K2Cr2HAsO10 (P32): calculated and measured properties

Volume. Calculations give 15.52 Å³/atom with r²SCAN. Experiment gives 15.61 Å³/atom (296 K, diffraction) and 15.62 Å³/atom (294 K, diffraction).